Calculations on Ca<sub>2</sub>Pd<sub>2</sub>Zn (No. 71) (+3.6% shear, axes [010] and [100]) with rMS-RPBEl yield a density of states N(E) averaged over approximately E<sub>F</sub> ± 0.2 eV of 0.399 states/eV per atom.

Calculations on CaIr2In7 (I4/mmm) with r2SCAN yield a cell volume per atom of 22.8 Å³ per atom.

With r2SCAN, we obtain for LaZr (No. 221) (keeping the LaIn lattice) an avg. NN distance r<sub>NN</sub> of 3.427 angstrom and an average of the 8 shortest interatomic distances from the Zr site of 3.427 angstrom.

With r2SCAN, we obtain for FeCo2Ni (I4/mmm) a density of states N(E) averaged over approximately E<sub>F</sub> ± 0.2 eV of 0.731 states/eV per atom, an average Fermi velocity of 4.098 10⁵ m/s, a near-E<sub>F</sub> spin polarization of -64.16 % and a maximum local spin moment of 2.867 Bohr magnetons.

Experiment gives LuVO3 (Pnma) a = 5.561 Å (quoted experimental value, on the paper's own axes). Calculations on LuVO<sub>3</sub> perovskite (at a pressure of 15 GPa) with r2SCAN yield a unit-cell parameter a of 5.564 angstrom, a cell length b of 7.307 angstrom, a unit cell dimension c of 5.052 angstrom, a ρ of 8.857 g/cm3, an avg. NN distance r<sub>NN</sub> of 1.988 angstrom and a shortest Lu–X distance (X in the first shell) of 2.142 angstrom.

Calculations on Ti<sub>4</sub>Mn<sub>3</sub>Rh (No. 123) (uniaxial strain ∥ [110]: -3%) with AM05 yield a density of states N(E) averaged over approximately E<sub>F</sub> ± 0.2 eV of 0.854 states/eV per atom.

Calculations on C16H11BrO (P21/c) with rVV10 yield a hole effective mass (harmonic mean over directions) of 4.346 mₑ.

Calculations on HfNi<sub>2</sub>Si<sub>2</sub> (No. 139) (uniaxial strain ∥ [100]: -1.5%) with PBEsol yield a cell volume per atom of 13.2 Å³ per atom.

Calculations on Ti<sub>5</sub>ZnGa<sub>2</sub> (No. 139) with r2SCAN yield a cell volume per atom of 15.8 Å³ per atom.

Calculations on USn (No. 221) with HSE06 yield a cell volume per atom of 26.6 Å³ per atom.

With HSE06, we obtain for RuRhCo<sub>2</sub>Al<sub>4</sub> (No. 139) a formation energy per atom of -0.81 eV atom⁻¹.

With MACE-MPA-0 (machine-learned potential), we obtain for RuPd4NiSi3 (Amm2) a formation energy per atom of -0.59 eV atom⁻¹.